Simulation summary

MACE-MPA-0+D3(BJ) (machine-learned potential) run on TiO2 in P42/nmc finished: volume per atom = 10.0 Å³/atom [experiment: TiO2 (P42/mnm): volume 10.40 Å³/atom (diffraction)]
DFT (r2SCAN) run on WS2, isolated sheet finished: E_vac − E_CBM = 4.03 eV
DFT (PBEsol) run on SnZrSi2O8 in Amm2, at 1.5 GPa finished: volume per atom = 10.7 Å³/atom
DFT (PBEsol) run on SnSiO4 in P21, +1.5% uniaxial strain along [001] finished: calculated direct gap Eg,dir = 3.120 eV
PET-MAD-S 1.6 (machine-learned potential) run on Al2O3 in R3m, -1.5% uniaxial strain along [11-20] finished: strain energy per atom = 1.750 meV/atom, uniaxial stress (tension positive) = -4.070 GPa
DFT (PBEsol) run on B1 LiBr (remark: without LO-TO splitting) finished: highest optical phonon frequency at Γ = 181 cm-1 [experiment: LiBr (Fm-3m): highest zone-centre phonon 171 cm⁻¹ (film, 295 K, far-infrared transmission minimum)]
DFT (PBEsol) run on LiAsSe2 in C2/m finished: Voigt–Reuss–Hill shear modulus = 19.22 GPa, isotropic Young's modulus in the Voigt–Reuss–Hill (VRH) scheme = 47.73 GPa, total energy with respect to the Cc structure = 13.03 meV/atom, Poisson's ratio (Hill) = 0.242, aggregate compressional wave velocity VP = 3.416 km/s, transverse acoustic velocity vT in polycrystalline form = 1.994 km/s
GLLB-SC run on MgCd4ZnS6 in P3m1, +2.4% biaxial strain in the (10-10) plane, other dimensions held finished: harmonic average of the effective mass of holes over crystal directions = 0.579 m_0
PBE0@PBE run on In2GaAl3N6 in Cm, -3.6% biaxial strain in the (001) plane, other dimensions held finished: calculated direct gap Eg,dir = 3.656 eV
DFT (PBEsol) run on ordered GeS0.5Te0.5 in Pm finished: volume per atom = 24.0 Å³/atom
optB88-vdW run on GeSi13 in R3m, -1% biaxial strain in the (0001) plane finished: calculated energy band gap = 0.72 eV
DFT-LDA run on TiSnTaS6, isolated sheet, +3.6% biaxial strain in its plane finished: density of states N(E) averaged over approximately EF ± 0.2 eV = 0.221 states/eV per atom
DFT (PBE) run on Fe5Co in P-3m1 finished: density of states N(E) averaged over approximately EF ± 0.2 eV = 1.411 states/eV per atom, electron spin polarization in an energy window around EF = 9.82 %, largest atomic spin magnetic moment = 2.173 Bohr magnetons
LDA (VWN) run on ordered MoSe1.5Te0.5 in P3m1 finished: effective mass of electrons = 0.51 m_0
DFT (PBEsol) run on Ni5Pd3 in I4/mmm, -1% biaxial strain in the (001) plane finished: net magnetization = 0.58 μ_B/atom
DFT (PBE) run on TaWS3Se, isolated sheet, -1% uniaxial strain in its plane, at right angles to a shortest lattice vector finished: calculated energy band gap = 0.00 eV
PET-OMat-S (machine-learned potential) run on La2RuCuSb4 in P-4m2 finished: volume per atom = 25.4 Å³/atom
GW (G0W0@PBE) run on rock-salt CaO in Fm-3m, at 6 GPa finished: calculated direct gap Eg,dir = 6.374 eV [experiment: CaO (NaCl type, Fm-3m) at ambient pressure: smallest direct gap 6.88 eV (single crystal, 2 K, direct gap at X point)]
DFT (PBEsol) run on Ni3CoAl6 in P3m1 finished: volume per atom = 13.4 Å³/atom
vdW-DF run on ZrSnS3Se in P3m1 finished: effective mass of electrons = 0.45 m_0
DFT (PBEsol) run on Bi2S3, sheet, +2% biaxial strain in its plane finished: lowest zone-center optical phonon frequency (negative if imaginary) = 31.94 cm-1
DFT (r2SCAN) run on HfMo2 in Fd-3m finished: lowest zone-center optical phonon frequency (negative if imaginary) = 142.7 cm-1
DFT-LDA run on SnTe, sheet finished: E_vac − E_CBM = 3.63 eV
rev-vdW-DF2 run on Mn2OSeI2 in Pmm2 finished: enthalpy of formation = -0.71 eV per atom
DFT (PBE) run on Ga3PSb2 in C222 finished: mass per unit volume = 5.017 g/cm^3, average distance from each atom to its closest neighbor = 2.521 angstrom, lattice parameter a = 5.972 angstrom, lattice parameter b = 17.89 angstrom, c lattice constant = 5.993 angstrom
DFT (PBEsol) run on ordered NaAuTe0.5Se0.5 in P4mm finished: volume per atom = 22.8 Å³/atom
revTPSS run on Co3NiGeSi3 in R3, +2% biaxial strain in the (0001) plane finished: calculated energy band gap = 0.00 eV
DFT (PBEsol) run on VS2 in Pa-3 finished: net magnetization = 0.47 μ_B/atom
rev-vdW-DF2 run on ordered MoSe0.5Te1.5 in P3m1 finished: harmonic average of the effective mass of holes over crystal directions = 1.755 m_0
DFT (PBEsol) run on TaMo in R-3m, at 6 GPa finished: volume per atom = 16.4 Å³/atom
PBE+D3(BJ) run on Nb2O3Se in P3m1, +3% biaxial strain in the (0001) plane finished: lattice parameter a = 3.157 angstrom, c lattice constant = 10.28 angstrom, mass per unit volume = 5.855 g/cm^3, average distance from each atom to its closest neighbor = 2.200 angstrom, shortest bond length from O to its first coordination sphere = 2.071 angstrom, first-shell O bond distance (max.) = 2.306 angstrom
PET-OMat-S (machine-learned potential) run on Li5ZrP3 in C2/c finished: volume per atom = 17.8 Å³/atom